Calculated properties

- As2Ge3Sb6Sc6Te19 (Cm, monoclinic), close pair: LDA pair association energy (negative favors association) -0.947 eV
- 3C-carborundum (1 1 0) surface (F-43m, cubic), 13.9 Å film, hydrogen-capped: GGA-PBE ionisation energy 5.06 eV
- Ge5STe4 (Cm), (010) surface, 6.1 Å film: r²SCAN ionisation energy 4.76 eV
- GeNbSiTi (Pmmn, orthorhombic): GGA-PBE DOS within ~0.4 eV of EF 0.517 states/eV per atom
- Ti (Fm-3m), (110) surface, 17.2 Å film: GGA-PBEsol DOS within ~0.2 eV of EF 1.632 states/eV per atom
- PtSnTe4 (P2/m, monoclinic), neutral missing Sn atom, 24-atom cell: optB88-vdW DOS within ~0.4 eV of EF 0.535 states/eV per atom
- CaSi2Zr (Amm2, orthorhombic): GGA-PBEsol DOS at EF 0.470 states/eV per atom, mean Fermi speed 4.147 10⁵ m/s
- CHfNZr (11-20) surface (R3m, rhombohedral), 6.5 Å film: GGA-PBE (remark: doubtful) DOS within ~0.2 eV of EF 0.502 states/eV per atom
- MoN2Ru (P6_3/mmc, hexagonal): AM05 DOS within ~0.4 eV of EF 0.746 states/eV per atom
- ordered PbS0.5Se0.5 (11-20) surface (R-3m, rhombohedral), 4.3 Å film: GGA-PBEsol (remark: doubtful: it includes the strain energy of another functional's geometry) surface formation energy 0.28 J m-2
- FeTi, (110)-oriented slab, about 8 Å thick, with Ru for the outermost Fe: GGA-PBEsol mean nearest-neighbour (NN) spacing 2.524 Å, out-of-plane distance between the outermost atoms 6.389 Å, distance from a substituent to the closest unsubstituted atom of the slab 2.520 Å
- GeSb2S2Te2 (R3m): rev-vdW-DF2 me* 0.20 m_e
- PdSeTe (0 1 0) surface (P2_1/c, monoclinic), 12.8 Å film: GGA-PBE workfunction 4.81 eV
- niobium monophosphide (NbP) (I4_1md, tetragonal), (1 1 0) surface, 5.9 Å film: GGA-PBEsol workfunction 3.87 eV
- S2Se2SnZr (Pm, monoclinic), substitutional P on the Se site (next to 2 Sn and 1 Zr), 1 in 8: PET-OMat-S+D3(BJ) (machine-learned potential) substitutional energy 1.79 eV
- B2Ru3Th (P6/mmm, hexagonal): PET-MAD-S 1.6 (machine-learned potential) modulus of rigidity (Hill average) 114.7 GPa, Young's modulus E in the Hill approximation 293.9 GPa, single-crystal elastic constant C11 403.4 GPa, single-crystal elastic constant C12 196.4 GPa, single-crystal elastic constant C13 86.28 GPa, single-crystal elastic constant C33 468.8 GPa
- defect chalcopyrite cadmium selenogallate (I-4, tetragonal), neutral missing Cd atom, 35-atom cell: PBEsol+D3 (remark: doubtful: the moment doesn't fit the electron count, so bands are partly filled on this k-mesh) theoretical largest spacing between adjacent energy levels near the Fermi level 1.267 eV, theoretical occupied-unoccupied gap 0.000 eV; vs lab value: undoped CdGa2Se4 (I-4): band gap = 2.43 eV
- ordered AlAs0.5P0.5 (P3m1, trigonal): LAK theoretical direct gap Eg,dir 2.679 eV
- CNTi2 (11-20) surface (R-3m, rhombohedral), 4.5 Å film: PET-OMAD-S (machine-learned potential) surface formation energy 3.67 J m-2
- C4GeSi4Sn (Cm, monoclinic), substitutional In on the Si site (site 1 of 4), 1 in 12: LAK (remark: doubtful: it includes the strain energy of another functional's geometry) substitutional energy 0.84 eV
- LiN3Si2, (110)-oriented slab, about 9 Å thick (on the ordered crystal's own axes), with Ag for the outermost Li: WC ionisation energy 4.73 eV
- ordered In0.75Ga0.25Te (P3m1, trigonal), substitutional Cd on the In site (site 2 of 3), 16.7% Cd: PBE+D3(BJ) (remark: doubtful) net spin magnetization integrated over the cell 0.098 Bohr magnetons, largest on-site spin moment 0.048 Bohr magnetons
- spinel cadmium gallium oxide: optB88-vdW theoretical largest spacing between adjacent energy levels near the Fermi level 1.792 eV, theoretical occupied-unoccupied gap 1.792 eV; vs lab value: band gap = 3.5 eV (powder, diffuse reflectance)
- AlGaS3 (R3c, rhombohedral): GGA-PBEsol hole eff. mass (directional harmonic avg.) 0.600 m_e, modulus of rigidity (Hill average) 44.87 GPa, Young's modulus E in the Hill approximation 117.0 GPa, single-crystal elastic constant C11 170.8 GPa, single-crystal elastic constant C12 77.11 GPa, single-crystal elastic constant C13 56.46 GPa
- CoFe4 (I4/m, tetragonal), neutral Fe antisite on the Co site, 25-atom cell, Co-rich: PET-OMat-S (machine-learned potential) E_f 0.17 eV
- B2ScV (P2_1/m, monoclinic): GGA-PBEsol DOS within ~0.2 eV of EF 0.622 states/eV per atom
- CuPt-ordered Ga0.5Al0.5As (11-20) surface, 6.1 Å film: HSE06@PBE conduction band minimum below the vacuum level 4.63 eV
- 4H-tin(IV) sulfide, 2D sheet, 1 layer: PBEsol+D3 energy of cleavage 0.42 J m-2
- B2FeNi (0 1 0) surface (Pmn2_1, orthorhombic), 5.1 Å film: LDA workfunction 4.60 eV
- ordered Ta0.5Nb0.5N (11-20) surface (P-6m2, hexagonal), 4.4 Å film: PET-OMAD-S (machine-learned potential) surface formation energy 2.51 J m-2
- hexagonal lanthanum oxysulphide (10-11) surface, 6.2 Å film: r²SCAN ionisation energy 4.99 eV
- Hf2InC MAX phase (P63/mmc), B substituting for C, 12.5% B: r²SCAN a 3.320 Å, lattice constant c 14.82 Å, ⟨d⟩ from the doped site to its 6 NNs 2.302 Å, change in cell volume per atom 0.920 %